First-principles data

At the GGA-PBEsol level, ScGaCu2O4 (P-3m1) shows a bulk modulus of 154 GPa. According to GGA-PBEsol, perovskite potassium nickel trifluoride (+1.6% biaxial strain in the (001) plane) (remark: doubtful; without LO-TO splitting) has a highest Γ-point phonon frequency of 492 cm⁻¹. Experiment gives unstrained KNiF3 (Pm-3m) a highest zone-centre phonon of 447.5 cm⁻¹ (infrared reflectivity fit).